First-principles data

With PET-OMAD-S (machine-learned potential), we obtain for SnSi$_{7}$ (P-43m, cubic) a mean atomic volume of 22 Å3/atom.
Calculations on TiZrSi$_{4}$ (P2/c, monoclinic) with GGA-PBEsol yield a mean atomic volume of 15 Å3/atom.
Calculations on zinc-blende gallium monoarsenide with GGA-PBEsol yield a mean atomic volume of 23 Å3/atom. As measured, GaAs (F-43m) has a volume of 22.59 Å³/atom (diffraction).
Calculations on SnPb$_{4}$Se$_{5}$ (R-3m, rhombohedral) with GGA-PBE yield a mean atomic volume of 30 Å3/atom.
Calculations on Zn$_{4}$S$_{3}$Se (Amm2, orthorhombic) with Stillinger-Weber (force field) yield a mean atomic volume of 21 Å3/atom.
Calculations on PtSSe (P21/m) with PBE+D3(BJ) yield a mean atomic volume of 19 Å3/atom.
Calculations on Bi$_{4}$Se$_{3}$ (C2/m, monoclinic) with GFN1-xTB (tight binding) yield a mean atomic volume of 27 Å3/atom. In experiments on Bi4Se3 (R-3m), the volume is 30.08 Å³/atom (diffraction).
Calculations on CsCl-type RhMg with MACE-MPA-0 (machine-learned potential) yield a mean atomic volume of 15 Å3/atom. Experimentally, it has a volume of 14.88 Å³/atom (diffraction).
Calculations on PtNiAs$_{4}$ (P2$_{1}$/c, monoclinic) with GGA-PBE yield a mean atomic volume of 18 Å3/atom.
With SevenNet-0 (machine-learned potential), we obtain for Ni$_{3}$Co$_{5}$Ge$_{5}$Si$_{3}$ (Pm, monoclinic) a mean atomic volume of 13 Å3/atom.
Calculations on Ru$_{2}$LaP$_{2}$ (I4/mmm, tetragonal) with GGA-PBE yield a mean atomic volume of 18 Å3/atom.
With AM05, we obtain for NbTaLi$_{2}$O$_{6}$ (R3, rhombohedral) a mean atomic volume of 11 Å3/atom.
Calculations on AgAu$_{3}$Pd$_{2}$ (C2/m, monoclinic) with r²SCAN yield a mean atomic volume of 17 Å3/atom.
Calculations on Al$_{4}$GaP$_{3}$As$_{2}$ (R3m, rhombohedral) with GGA-PBEsol yield a mean atomic volume of 21 Å3/atom.
Calculations on ZnMg$_{2}$Si$_{2}$GeP$_{6}$ (Cm, monoclinic) with GGA-PBEsol yield a mean atomic volume of 21 Å3/atom.
Calculations on Cs$_{2}$BrCl (R-3m, rhombohedral) with GGA-PBEsol yield a mean atomic volume of 44 Å3/atom.
Calculations on 1T-palladium ditelluride with MACE-MPA-0 (machine-learned potential) yield a mean atomic volume of 25 Å3/atom. Experiment gives it a volume of 23.90 Å³/atom (113 K, diffraction).
Calculations on Zn$_{2}$Ge$_{2}$As$_{3}$P (C2, monoclinic) with GGA-PBE yield a mean atomic volume of 23 Å3/atom.
Calculations on Sn$_{4}$S$_{5}$Se$_{3}$ (Pm, monoclinic) with PBE+D3(BJ) yield a mean atomic volume of 24 Å3/atom.
Calculations on VReSi4 (No. 12) with GGA-PBEsol yield a mean atomic volume of 13 Å3/atom.
With GGA-PBE, we obtain for SiGe (P1, triclinic) a mean atomic volume of 20 Å3/atom.
With PBEsol+D3(BJ), we obtain for GaAl$_{2}$In$_{3}$P$_{3}$As$_{3}$ (Cm, monoclinic) a mean atomic volume of 23 Å3/atom.
Calculations on MoGeSi (I4mm, tetragonal) with SevenNet-l3i5 (machine-learned potential) yield a mean atomic volume of 15 Å3/atom.
With AM05, we obtain for Hf$_{2}$ZrSiO$_{8}$ (Pmmm, orthorhombic) a mean atomic volume of 11 Å3/atom.